First-principles data

Calculations on α-MnSO4 with SCAN yield a formation energy of -1.73 eV/atom. In the lab, it shows a formation enthalpy of -1065.2 kJ/mol (orthorhombic).
Calculations on Sn4As3 in R-3m, No. 166 with HSEsol yield a formation energy of -0.06 eV/atom.
With LAK, we obtain for ErPO4 in I4_1/amd, No. 141 a formation energy of -3.32 eV/atom. Experiment gives ErPO4 (I41/amd) a formation enthalpy of -1985 kJ/mol (powder, 298 K, oxide-melt drop solution calorimetry).
Calculations on BeAl2O4 in Pnma with DFT (PBE) yield a formation energy of -2.93 eV/atom. Experiment gives BeAl2O4 (Pnma) a formation enthalpy of -2280 kJ/mol (298 K).
With r2SCAN+D3, we obtain for HoRh in Pm-3m a formation energy of -0.98 eV/atom. In experiments on it, the formation enthalpy is -174 kJ/mol (298 K, high temperature calorimetry).
Calculations on kagome-staircase Ni3V2O8 with PBE0 yield a formation energy of -2.06 eV/atom.
With DFT (PBEsol), we obtain for wurtzite CdSe in P6_3mc, No. 186 a formation energy of -0.57 eV/atom. When CdSe (P63mc) is measured, the formation enthalpy is -144.8 kJ/mol, or -0.7504 eV/atom (hexagonal, 298 K).
With RPBE, we obtain for K3Cr2P3S12 in P2_1/c, No. 14 (remark: it relaxed far from the starting structure) a formation energy of -0.72 eV/atom.
With revTPSS, we obtain for D022 TaAl3 a formation energy of -0.32 eV/atom. Measurements on TaAl3 (I4/mmm) find a formation enthalpy of -26.1 kcal/mol (298 K).
With DFT (PBE), we obtain for Nb2C in Pnma a formation energy of -0.52 eV/atom. Experiment gives Nb2C (phase not stated) a formation enthalpy of -45.4 kcal/mol (298 K).
With vdW-DF-cx, we obtain for FeI2 in P-3m1, No. 164 a formation energy of -0.07 eV/atom. In experiments on it, the formation enthalpy is -24.2 kcal/mol (298 K).
With RPBE, we obtain for orthorhombic LaGaO3 in Pnma, No. 62 a formation energy of -2.46 eV/atom.